Compound, Space group, Theory, Remark, Calculated smallest direct gap [eV], experimental value
BiSbSeTe2, C2/m, LDA, doubtful: the gap is so narrow that the bands may be crossed or inverted, 0.111, -
orthorhombic AgGaSSe, "I2_12_12_1, #24", WC, -, 0.823, "AgGaSSe (alloy, I-42d): band gap = 2.33 eV (nanostructure, UV-vis absorption edge extrapolation)"